We ran DFT (PBE) on MgFeO2 [P4/mmm] and found that its mass density is 4.531 g/cm^3, its mean nearest-neighbour distance is 2.010 Å, its a-axis lattice constant is 3.776 Å, its c-axis length is 2.882 Å and its mean Mg-site bond distance (CN = 8) is 2.375 Å. When WNbC2 [R-3m] (on the lattice of CrNbC2) is calculated with DFT (PBE), the mean nearest-neighbour distance is 2.152 Å and the mean W-site bond distance (CN = 6) is 2.144 Å. When an ultrathin sheet of molybdenum diselenide (both in-plane lattice constants changed by +0.5%) is calculated with RPBE (remark: without LO-TO splitting), the highest phonon wavenumber at q = 0 (without LO–TO splitting) is 328 cm-1. We ran MACE-MPA-0 (machine-learned potential) on HfZr3Mo2N6 [P-3m1] and found that its atomic volume is 12 Å³ per atom. When cubic boron phosphide is calculated with PET-OMAD-S (machine-learned potential), the B0 is 160 GPa. In experiments on it, the bulk modulus is 174 GPa (zinc blende, powder, 300 K, XRD in diamond anvil cell). When ordered WS0.25Se1.75 [P3m1] is calculated with rev-vdW-DF2, the atomic volume is 20 Å³ per atom. We ran DFT-LDA on IrPtCu9Al [Imm2] (-4.5% (001) biaxial strain) and found that its a-axis lattice constant is 3.498 Å, its b lattice parameter is 6.889 Å, its c-axis length is 11.46 Å, its mass density is 11.86 g/cm^3, its mean nearest-neighbour distance is 2.443 Å and its minimum first-shell coordination distance d_min of Pt is 2.494 Å. We ran DFT (PBE) on double perovskite BYNO and found that its softest optical mode frequency at q = 0 (negative if unstable) is -87.72 cm-1, its direction-averaged optical dielectric constant is 4.801, its isotropically averaged refractive index n(λ → ∞) is 2.191 and its optical birefringence (extraordinary minus ordinary) is 0.000. When CdZnTe2 [P3m1] (-0.8% uniaxial strain along [1-100]) is calculated with GLLB-SC, the direction-averaged hole mass mh (harmonic mean) is 0.243 m_0. When Mg2CdZnO4 [P3m1] (P3m1 order with 20% unlike pairs) is calculated with revPBE (remark: doubtful: it includes the strain energy of another functional's geometry), the energy relative to the P3m1 ordering with 40% unlike pairs is 7.480 meV per atom. When tungsten triselenide [Imma] is calculated with DFT (PBEsol), the atomic volume is 22 Å³ per atom. We ran DFT (PBEsol) on TiSi2O6 [C222] (remark: doubtful) and found that its me* is 3.17 m_0. We ran DFT-LDA on SnHfO4 [Cmmm] and found that its direction-averaged optical dielectric constant is 4.513 and its isotropically averaged refractive index n(λ → ∞) is 2.124. When ordered HfSe1.25Te0.75 [Cm] (ordered Cm structure with 46% unlike-atom pairs) is calculated with r2SCAN meta-GGA, the electronic DOS in a window of about ±0.4 eV centered on the Fermi energy is 0.117 states/eV per atom. When PtInAl2 [P-3m1] is calculated with PET-OMAD-S (machine-learned potential) (remark: without LO-TO splitting), the highest phonon wavenumber at q = 0 (without LO–TO splitting) is 299 cm-1. We ran DFT (PBEsol) on BaSrTi2O6 [P4mm] and found that its softest optical mode frequency at q = 0 (negative if unstable) is -79.03 cm-1, its direction-averaged optical dielectric constant is 6.269, its isotropically averaged refractive index n(λ → ∞) is 2.504 and its optical birefringence (extraordinary minus ordinary) is -0.092. In the lab, Ba0.5Sr0.5TiO3 (alloy, Pm-3m) shows an electronic permittivity of 5.48 (298 K, square of refractive index, film deposited at 50% OMR, refractive index squared) and a refractive index of 2.37 (film, at 600 nm, 298 K). We ran DFT (PBEsol) on tetragonal barium titanate [P4mm] (-0.5% axial strain in the [001] direction) and found that its strain energy Es is 0.141 meV per atom and its stress along the uniaxial loading direction (positive for tension) is -0.515 GPa. We ran DFT (PBE) on InGa2PAs2 [P3m1] and found that its softest optical mode frequency at q = 0 (negative if unstable) is 45.71 cm-1. When ordered Cd0.75Zn0.25Se0.5Te0.5 [P3m1] (-3% axial strain in the [0001] direction) is calculated with DFT (PBE), the atomic volume is 31 Å³ per atom. When SnSSe [P3m1] (ordered P3m1 structure with 20% unlike-atom pairs) is calculated with PET-OMat-S+D3(BJ) (machine-learned potential), the atomic volume is 24 Å³ per atom. When ordered Na0.5Li0.5CuSe [P4mm] is calculated with PET-OMat-S (machine-learned potential), the elastic tensor component C44 is 18.03 GPa, the VRH Poisson's ratio is 0.273, the polycrystalline longitudinal sound velocity is 3.295 km s⁻¹, the polycrystalline transverse sound velocity is 1.842 km s⁻¹ and the θD^el is 232.9 K. We ran HSE06@PBE on Na2HgI4 [I-4] (+2% biaxial strain in (001), no Poisson relaxation) and found that its theoretical lowest direct bandgap is 3.233 eV. We ran PBEsol+D3(BJ) on CdSiN2 [P-6m2] and found that its N(EF) is 0.399 states/eV per atom and its mean Fermi speed is 4.445 10⁵ m/s. We ran DFT (PBE) on an ultrathin sheet of HfSnSeS3 (uniaxial ΔL/L0 = +0.8% along the in-plane direction orthogonal to a shortest lattice vector) (remark: doubtful: the gap is so narrow that the bands may be inverted) and found that its me* is 0.35 m_0. We ran DFT (PBEsol) on CoCuIn [P63/mmc] and found that its atomic volume is 14 Å³ per atom. We ran DFT (PBE) on HfSi2O6 [C222] (-0.8% (100) biaxial strain) and found that its atomic volume is 17 Å³ per atom. When bcc tungsten is calculated with DFT (PBE), the mass density is 18.91 g/cm^3, the mean nearest-neighbour distance is 2.758 Å, the a-axis lattice constant is 3.185 Å and the mean W-site bond distance (CN = 8) is 2.758 Å. As measured, it has a density of 19.25 g/cm³ (bcc, 293 K, X-ray diffraction) and a = 3.2 Å (bcc, 298 K). When GeBi2Te4 [R-3m] is calculated with GFN1-xTB (tight binding), the atomic volume is 28 Å³ per atom. Experimentally, it has a volume of 29.61 Å³/atom (diffraction). When 4H-silicon carbide [P63mc] (P = 5 GPa) is calculated with CHGNet 0.3.0 (machine-learned potential), the atomic volume is 10 Å³ per atom. In experiments on SiC (51-layer polytype, R3m) at ambient pressure, the volume is 10.34 Å³/atom (diffraction). When PbHfCSn [P3m1] is calculated with rev-vdW-DF2, the electronic DOS in a window of about ±0.4 eV centered on the Fermi energy is 0.443 states/eV per atom. When TiPb2TaO6 [Pmm2] is calculated with DFT (PBE), the atomic volume is 13 Å³ per atom. When an ultrathin sheet of HfMoSe10 is calculated with DFT-LDA, the electronic DOS in a window of about ±0.2 eV centered on the Fermi energy is 0.400 states/eV per atom.